HISS run on Lu1 N2 V1 (No. 194) finished: volume per atom = 10.5 Å3/atom
DFT-r2SCAN run on As1 Nb2 P1 (No. 7) finished: volume per atom = 16.7 Å3/atom
SevenNet-l3i5 (machine-learned potential) run on C1 Ga1 Hf2 (No. 166), uniaxial strain ∥ [11-20]: -1.5% finished: volume per atom = 16.4 Å3/atom
DFT-PBEsol run on Mg1 Rh1 (No. 166) finished: volume per atom = 14.7 Å3/atom; vs experiment: Mg1 Rh1 (Pm-3m): volume = 14.88 Å³/atom (diffraction)
LAK run on Au2Cu3 (R-3m) finished: volume per atom = 16.1 Å3/atom
MS0 run on Mo1 Ru1 Ta1 W1 (No. 99) finished: volume per atom = 15.6 Å3/atom
AM05 run on Cu1 Ni2 Zn4 (No. 139) finished: volume per atom = 12.9 Å3/atom
DFT-HSE06 run on Ge1 Zn2 (No. 225) finished: volume per atom = 18.2 Å3/atom
optB88-vdW run on Ag2LaInSi (I4mm) finished: volume per atom = 22.4 Å3/atom
PET-OMat-S+D3(BJ) (machine-learned potential) run on O8 Sr6 Zr1 (No. 225), 8 GPa finished: volume per atom = 16.1 Å3/atom
rVV10 run on TaAl2F8 (C2/m) finished: volume per atom = 16.5 Å3/atom
HSE06+D3(BJ) run on Hf3 S5 Se1 (No. 146) finished: volume per atom = 21.7 Å3/atom